First-principles data

Compound, Space group, Case, measured, Method, Remark, Result
Mg3CdO4, #31, "Sb(Mg) defect (site 1 of 2), substituted fraction x = 1/12", -, rSCAN, doubtful: it includes the strain energy of another functional's geometry, substitution energy 5.82 eV
Ta3Nb2Fe, Cmmm, -, -, DFT (r2SCAN), -, lattice constant a 4.548 Å; lattice constant b 13.68 Å; lattice constant c 3.256 Å; density 12.86 g/cm³; mean distance to the nearest neighbour 2.753 Å; shortest distance between two atoms 2.707 Å
(010) Sr2AuCu surface, #11, 8.9 Å thick film, -, hybrid DFT (HSE06), doubtful: it includes the strain energy of another functional's geometry, surface energy 0.56 J/m2
AlBAs2, P-4m2, "(100) surface, 5.5 Å film", -, r²SCAN+D3(BJ)-ATM, -, computed band gap 0.00 eV
NaBeSb, P63/mmc, "Si substituting for Sb, 1 in 8", -, LAK, "doubtful: the moment doesn't fit the electron count, so bands are partly filled on this k-mesh", net spin moment of the cell 0.554 μB; largest spin moment on one atom 0.064 μB
Ag2RhCl6, #148, "neutral V(Ag) defect, 36-atom supercell", -, DFT (r2SCAN), -, density of states within about 0.4 eV of the Fermi level 0.717 states/eV per atom
W2SeTe3, -, "Mo(W) defect (next to 2 Se and 4 Te) in a sheet, substituted fraction x = 1/12", -, hybrid DFT (HSE06), doubtful: it includes the strain energy of another functional's geometry, substitution energy -0.55 eV
Sr2PdAg, P21/m, -, -, hybrid DFT (HSE06), -, density of states within about 0.4 eV of the Fermi level 0.413 states/eV per atom
H2InPO5, P-1, -, volume 10.28 Å³/atom (diffraction), DFT (r2SCAN), -, volume 10.3 Å³/atom
Sc2SnN, -, "(11-20) film, about 10 Å thick (on the ordered crystal's own axes), with Y for the outermost Sc", -, hybrid DFT (HSE06), -, density of states within about 0.2 eV of the Fermi level 0.380 states/eV per atom
Ti4CuAl5, #156, -, -, hybrid DFT (HSE06), -, density of states within about 0.4 eV of the Fermi level 0.478 states/eV per atom
MgPdAuZn, #216, -, -, DFT-PBEsol, without LO-TO splitting, highest zone-center phonon 275 cm-1
NaAlP2S6, #43, "neutral V(S) defect (site 1 of 3), 40-atom supercell", -, hybrid DFT (HSE06), -, computed widest gap near the Fermi level 3.609 eV; computed gap between filled and empty levels 3.609 eV
(11-20) Mn3Fe4 surface, #160, 4.9 Å thick film, -, DFT (r2SCAN), not the ground state, work function 3.92 eV
Pt4S4Se3Te, #156, "neutral V(S) defect (site 4 of 4), 36 atoms per supercell, pure elements as reference", -, PET-MAD-S 1.6 (machine-learned potential), doubtful: it includes the strain energy of another functional's geometry, formation energy 1.99 eV
(100) tetragonal CePdAl3 surface, -, 8.5 Å thick film, -, r²SCAN+D3(BJ), -, work function 4.07 eV
Ti4MoBi, #12, "Sb(Bi) defect, substituted fraction x = 1/6", -, hybrid DFT (HSE06), -, density of states within about 0.4 eV of the Fermi level 0.475 states/eV per atom
(110) LaSc2Al3 surface, #123, 9.8 Å thick film, -, DFT-PBEsol, -, work function 3.16 eV
MoO2, -, "(110)-oriented slab, thickness ≈ 10 Å, S substituted for the outermost O", -, DFT (r2SCAN), -, computed band gap 0.00 eV
In3Ga3N5As, Cm, -, -, DFT-PBEsol, -, volume 15.0 Å³/atom
(11-20) Sc4Ag2ZnGa surface, #166, 11.8 Å thick film, -, r²SCAN+SOC, -, density of states within about 0.2 eV of the Fermi level 0.797 states/eV per atom
Ba2S, P4/nmm, "neutral Ba vacancy (5-fold site), 24-atom cell", -, hybrid DFT (HSE06), -, density of states within about 0.4 eV of the Fermi level 0.504 states/eV per atom
Ba3Mn2CoO9, #160, "neutral V(Ba) defect (site 1 of 3), 30 atoms per supercell, pure elements as reference", -, DFT (r2SCAN), -, formation energy 9.00 eV
BaH2O7Cl2, C2/c, "P substituting for O (site 4 of 4), 1 in 14", -, DFT-PBEsol, -, computed gap between filled and empty levels 0.669 eV